Computed values

formula  symmetry  system  method  remark  mean atomic volume [Å³/atom]  experiment
Ta₆V₄Au₅  P4₂/mnm  -  DFT (PBE)  -  16.8  -
Ga2TeSe  P-6m2  at 2 GPa  PBEsol+D3  -  25.7  -
rubidium hydroxide  P2₁/m  -  DFT (PBEsol)  -  16.4  -
rock salt lithium bromide  Fm-3m  under 3 GPa pressure  rSCAN  -  18.9  LiBr (Fm-3m) at ambient pressure: volume = 20.81 Å³/atom (diffraction)
Hf₄C₃N  Cmmm  -  PET-OMAD-S (machine-learned potential)  -  12.0  -
Ni₃AgCu₂Bi₂  Pmm2  -  DFT (PBE)  -  16.3  -
PdCo  R-3m  -  PET-OMat-S (machine-learned potential)  not the ground state  13.4  -
TiSnS₄  P-3m1  biaxially strained by -1.6% in the (0001) plane  PBE+D3(BJ)  -  20.0  -
lanthanum scandate  I4/mcm  -  SevenNet-0 (machine-learned potential)  -  13.4  LaScO3 (Pnma): volume = 13.31 Å³/atom (diffraction)
B1 yttrium monoselenide  -  under 2 GPa pressure  r2SCAN meta-GGA  -  23.4  YSe (Fm-3m) at ambient pressure: volume = 23.76 Å³/atom (diffraction)
CdI2-type hafnium disulfide  -  uniaxial strain ε = -1% along [11-20]  DFT-LDA  -  20.5  -
MgPt₃N₃F₃  Pm  biaxially strained by -2% in the (001) plane  DFT (PBE)  -  13.5  -
SnSi6Ge7  R3  -  PET-OMat-S (machine-learned potential)  -  22.9  -
CaFe2HfO6  R32  -  PET-OMat-S (machine-learned potential)  -  11.4  -
gamma-germanium nitride  -  -  DFT (PBEsol)  -  10.0  -
TaNb₂N₃  Cm  uniaxial strain ε = +0.75% along [010]  DFT (PBEsol)  -  10.7  -
TiNb₄C₂N₃  R-3m  under 7.5 GPa pressure  DFT (PBE)  -  10.5  -
TbMn6Pb6  P6/mmm  -  DFT (PBE)  -  21.0  -
PbSiN₂  P3m1  -  MACE-MPA-0+D3(BJ) (machine-learned potential)  -  15.9  -
CaAgAs  P6₃/mmc  -  DFT-LDA  -  21.0  CaAgAs (P-62m): volume = 21.32 Å³/atom (diffraction)
Ga₃AlN₂AsP  Cm  biaxially strained by -1.5% in the (010) plane  PET-OMat-S (machine-learned potential)  -  15.9  -
Ag4NBr  P-43m  -  DFT (PBEsol)  -  22.9  -
GaAlP₂  P-4m2  biaxially strained by -1% in the (001) plane  PET-OMAD-S (machine-learned potential)  -  20.1  -
Ge₃C  P-6m2  -  DFT (PBE)  -  18.0  -